| Compound | Space group | System | Theory | Result | observed |
|---|---|---|---|---|---|
| Ag2ZnSiO4 | I-42m | - | HSE06 hybrid DFT | mean atomic volume 13.0 Å3/atom | Ag2ZnSiO4 (Pc): volume 12.98 Å³/atom (diffraction) |
| BiSbSTeSe | Cm | - | PET-OMat-S+D3(BJ) (machine-learned potential) | mean atomic volume 28.4 Å3/atom | - |
| Ti2Zr2N3 | C2/m | - | DFT (PBEsol) | Debye temperature derived from elastic moduli 625.7 K | - |
| beta-AgAlO2 | - | +4.5% uniaxial strain along [001] | HSE06 hybrid DFT | theoretical E_g^dir 2.546 eV | - |